First-principles data

Compound, Space group, Case, Theory, Remark, Result, experiment
Zr2TaNbGe2, Immm, -1.2% biaxial strain in the (001) plane, DFT-r2SCAN, "doubtful: the average over energy may be far from the value at the Fermi level itself, and can even change the other way", electronic DOS in a window of about ±0.2 eV centered on the Fermi energy 0.438 states/eV per atom, -
tetragonal Al2 As1 Ga1 P2, "I4mm, #107", +0.5% biaxial strain in the (110) plane, DFT-r2SCAN, -, electronic DOS in a window of about ±0.2 eV centered on the Fermi energy 0.389 states/eV per atom; elastic strain energy 0.454 meV per atom; average in-plane stress (tensile positive) 0.964 GPa, -
tetragonal Bi1 Ce1 Te1, "P4/nmm, #129", -, BEEF-vdW, -, electronic DOS in a window of about ±0.2 eV centered on the Fermi energy 2.153 states/eV per atom; degree of spin polarisation around E_F 87.31 %; largest on-site spin moment 0.844 Bohr magnetons, -
orthorhombic Al2 Ta1, "Fddd, #70", -, OFR2, -, electronic DOS in a window of about ±0.2 eV centered on the Fermi energy 0.961 states/eV per atom, -
hexagonal C2 Ga1 Ge1 Mo4, "P-6m2, #187", -, DFT-PBEsol, -, electronic DOS in a window of about ±0.2 eV centered on the Fermi energy 0.518 states/eV per atom, -
L12 Fe3Ga, "Pm-3m, #221", spins up-up-down, PBEsol+SOC, -, electronic DOS in a window of about ±0.2 eV centered on the Fermi energy 1.239 states/eV per atom; largest on-site spin moment 1.907 Bohr magnetons; largest orbital moment magnitude on any atom 0.070 Bohr magnetons; ΔE vs. the FM-start solution 236.0 meV per Fe atom, "Fe3Ga (Fm-3m): ordered moment = 2.18 μB (for Fe, 298 K, site D)"
CdI2-type vanadium ditelluride, -, -, MS0, -, electronic DOS in a window of about ±0.2 eV centered on the Fermi energy 0.491 states/eV per atom; avg. Fermi velocity v_F 3.345 10⁵ m/s; degree of spin polarisation around E_F 61.49 %; largest on-site spin moment 1.555 Bohr magnetons, -
rhombohedral S2 Sc3, "R-3m, #166", "-4.5% biaxial strain in the (10-10) plane, other dimensions held", DFT-r2SCAN, -, electronic DOS in a window of about ±0.2 eV centered on the Fermi energy 0.825 states/eV per atom; elastic strain energy 62.49 meV per atom; average in-plane stress (tensile positive) -12.25 GPa, -
monoclinic Hf1 Ta1 Te6 Zr1, "Cm, #8", -, v2-sregTM, -, electronic DOS in a window of about ±0.2 eV centered on the Fermi energy 0.454 states/eV per atom, -
Mn2AlB2 MAB phase, Cmmm, +2% uniaxial strain along [001], DFT-HSE06, -, "electronic DOS in a window of about ±0.2 eV centered on the Fermi energy 0.104 states/eV per atom; degree of spin polarisation around E_F 98.96 %; largest on-site spin moment 0.631 Bohr magnetons; elastic strain energy 5.973 meV per atom; σ (uniaxial, tension positive) 10.68 GPa", "unstrained Mn2AlB2 (Cmmm): ordered moment = 0.71 μB (for Mn, 1.6 K, neutron powder diffraction)"
hexagonal dihafnium selenide, "P63/mmc, #194", -, DFT-HSE06, -, electronic DOS in a window of about ±0.2 eV centered on the Fermi energy 0.316 states/eV per atom; arithmetic mean of the Voigt and Reuss shear moduli 75.34 GPa; Young's modulus (Voigt–Reuss–Hill average) 188.5 GPa; c11 189.4 GPa; c12 83.16 GPa; c13 82.58 GPa, -
tetragonal Fe1 Pt4 Zn1, "P4/mmm, #123", -3% biaxial strain in the (001) plane, SCAN+rVV10, -, electronic DOS in a window of about ±0.2 eV centered on the Fermi energy 0.472 states/eV per atom; degree of spin polarisation around E_F -21.31 %; largest on-site spin moment 3.217 Bohr magnetons; elastic strain energy 30.33 meV per atom; average in-plane stress (tensile positive) -12.56 GPa, -
Nb7Ru, Im-3m, +4.5% uniaxial strain along [001], HISS, -, "electronic DOS in a window of about ±0.2 eV centered on the Fermi energy 0.891 states/eV per atom; elastic strain energy 21.38 meV per atom; σ (uniaxial, tension positive) 9.888 GPa", -
monoclinic Cu2 Ga4 In1, "C2/m, #12", on the lattice of Ag2InGa4, optB88-vdW, -, electronic DOS in a window of about ±0.2 eV centered on the Fermi energy 0.379 states/eV per atom, -
hexagonal Au1 Ni3, "P63/mmc, #194", -, DFT (LDA), -, electronic DOS in a window of about ±0.2 eV centered on the Fermi energy 1.917 states/eV per atom; degree of spin polarisation around E_F -76.64 %; largest on-site spin moment 0.505 Bohr magnetons, -
trigonal Nb1 S2 Se4 Sn2, "P3m1, #156", -, r2SCAN+D3(BJ), -, electronic DOS in a window of about ±0.2 eV centered on the Fermi energy 0.539 states/eV per atom, -